Task: estimate the hybrid DFT (HSE06) result for KMgP (space group P4/nmm).
Answer: calculated bandgap energy 2.50 eV

Task: estimate the hybrid DFT (HSE06) result for chalcopyrite LiAlTe2.
Answer: calculated bandgap energy 3.08 eV

Q: What does DFT (r2SCAN) give for HfTi2CN2 (space group P3m1)?
A: The calculated bandgap energy is 0.00 eV.

Q: What does hybrid DFT (HSE06) give for La23CmCu23AuBi32 (space group P1)?
A: The calculated bandgap energy is 0.47 eV.

Q: What does r²SCAN+rVV10 give for C2F4 (space group P2_1/c)?
A: The calculated bandgap energy is 5.50 eV.

Task: estimate the HSE06 with spin-orbit coupling result for CuZn2GaTe4 (space group I-42m).
Answer: calculated bandgap energy 1.43 eV

Q: What does r²SCAN+U give for CuMg30MnO32 (space group P4/mmm)?
A: The calculated bandgap energy is 0.61 eV.

Task: estimate the hybrid DFT (HSE06) result for HgCd3Te2Se2 (space group Pmn2_1).
Answer: calculated bandgap energy 1.01 eV

Q: What does hybrid DFT (HSE06) give for CaSnGe (space group Cmcm)?
A: The calculated bandgap energy is 0.00 eV.

Task: estimate the DD-RSH-CAM with spin-orbit coupling result for SnOF2 (space group Pnma).
Answer: calculated bandgap energy 7.03 eV

Task: estimate the hybrid DFT (HSE06) result for AlSiAsO6 (space group P42nm).
Answer: calculated bandgap energy 4.74 eV

Task: estimate the DFT (r2SCAN) result for CrRh2 (space group P6_3/mmc).
Answer: calculated bandgap energy 0.00 eV

Task: estimate the DFT (r2SCAN) result for Rb2GeBr4 (space group Pnma).
Answer: calculated bandgap energy 3.59 eV

Q: What does r²SCAN+rVV10 give for ordered Sr0.75Ca0.25Bi3 (space group Pm)?
A: The calculated bandgap energy is 0.00 eV.

Q: What does DD-RSH-CAM give for Mg3BN3 (space group P63/mmc)?
A: The calculated bandgap energy is 3.54 eV.

Task: estimate the hybrid DFT (HSE06) result for Ca5La6PdGa18O6S36 (space group P1).
Answer: calculated bandgap energy 2.54 eV

Q: What does HSEsol give for Cs15CuPd8I16Cl32 (space group Cm)?
A: The calculated bandgap energy is 1.81 eV.

Q: What does hybrid DFT (HSE06) give for Y3AsSe3 (space group I4_132)?
A: The calculated bandgap energy is 1.16 eV.

Q: What does DFT (r2SCAN) give for Ba2PtH2 (space group Pnma) (no spin)?
A: The calculated bandgap energy is 1.88 eV.

In the lab, CuSbSe2 (Pnma) shows an optical gap of 1.04 eV (taken as an indirect gap, at an unstated temperature, by diffuse reflectance, on a powder).
Task: estimate the hybrid DFT (HSE06) result for příbramite (CuSbSe2).
Answer: calculated bandgap energy 0.88 eV

Q: What does hybrid DFT (HSE06) give for Ca3MnN3 (space group R-3c)?
A: The calculated bandgap energy is 0.00 eV.

Task: estimate the hybrid DFT (HSE06) result for AlNbO3 (space group P2_1).
Answer: calculated bandgap energy 2.39 eV

Q: What does HSEsol give for Mg2ZnO3 (space group Immm)?
A: The calculated bandgap energy is 4.86 eV.

Q: What does hybrid DFT (HSE06) give for TlAgF2 (space group R-3m)?
A: The calculated bandgap energy is 2.49 eV.